PdNi2Ga in P4/mmm, +1.6% biaxial strain in the (110) plane by DFT-HSE06 (remark: doubtful: it relaxed to a cell whose proportions differ from the given one's by over 8%) → average volume per atom 13.2 Å3/atom
alpha-V$_2$O$_5$ in Pmmn, biaxially strained by -0.5% in the (001) plane by DFT-PBEsol (remark: without LO-TO splitting) → highest optical phonon frequency at Γ 1039 1/cm; vs expt.: unstrained V2O5 (Pmmn): highest zone-centre phonon 992 cm⁻¹ (Raman spectroscopy)